When Al6BC7Nb14 [No. 176] is calculated with DFT (r2SCAN), the mean atomic volume is 14.3 Å3/atom.
When B6C6Li5 [No. 162] is calculated with DFT (r2SCAN), the mean atomic volume is 8.0 Å3/atom.
When Au3YZn2 [No. 164] is calculated with DFT (PBEsol), the mean atomic volume is 18.0 Å3/atom.
When LiAs3O8 [P21/c] is calculated with r2SCAN+rVV10, the mean atomic volume is 9.1 Å3/atom.
We ran DFT (r2SCAN) on O6Si2Ti [No. 5] and found that its mean atomic volume is 14.3 Å3/atom.
We ran DFT (r2SCAN) on CuPt2Sr3 [No. 62] and found that its mean atomic volume is 26.8 Å3/atom.
When C3PtW4 [No. 187] is calculated with DFT (r2SCAN), the mean atomic volume is 11.7 Å3/atom.
We ran DFT (PBEsol) on N8Ta2Ti5 [No. 2] and found that its mean atomic volume is 10.0 Å3/atom.
We ran DFT (r2SCAN) on Sr4PdSe3 [R-3m] and found that its mean atomic volume is 30.7 Å3/atom.
We ran DFT (r2SCAN) on YAl3O6 [C2/c] and found that its mean atomic volume is 10.7 Å3/atom.
We ran r2SCAN+rVV10 on O6Sn2Ti [No. 60] and found that its mean atomic volume is 11.2 Å3/atom.
We ran r2SCAN+U on F40LiNi7SiY7 [No. 1] and found that its mean atomic volume is 14.0 Å3/atom.
When CoIr5MnV [No. 123] is calculated with DFT (r2SCAN), the mean atomic volume is 13.6 Å3/atom.
We ran r2SCAN+rVV10 on B2HfMgO6 [No. 148] and found that its mean atomic volume is 9.7 Å3/atom.
We ran DFT (r2SCAN) on CoNi2 [No. 164] and found that its mean atomic volume is 10.6 Å3/atom.
We ran DFT (r2SCAN) on Cu2Ni9V3 [No. 65] and found that its mean atomic volume is 11.0 Å3/atom.
We ran DFT (r2SCAN) on Ru2TaZr [No. 225] and found that its mean atomic volume is 16.4 Å3/atom.
When O7Re2 [No. 148] is calculated with DFT (r2SCAN), the mean atomic volume is 15.8 Å3/atom. In experiments on O7Re2 (P212121), the volume is 14.38 Å³/atom (diffraction).
When Li4MoO5 [C2/c] is calculated with r2SCAN+U, the mean atomic volume is 10.1 Å3/atom. When Li4MoO5 (P-1) is measured, the volume is 8.91 Å³/atom (diffraction).
We ran DFT (r2SCAN) on BaGe6N8 [No. 44] and found that its mean atomic volume is 14.3 Å3/atom.
When O24Sm2Sr21 [No. 10] is calculated with DFT (r2SCAN), the mean atomic volume is 17.3 Å3/atom.
When Mo2Pd [No. 12] is calculated with DFT (r2SCAN), the mean atomic volume is 15.4 Å3/atom.
When AcBa5O18Ta4Zn2 [No. 10] is calculated with DFT (r2SCAN), the mean atomic volume is 13.7 Å3/atom.
We ran r2SCAN+rVV10 on Pd29Se4 [No. 99] and found that its mean atomic volume is 16.2 Å3/atom.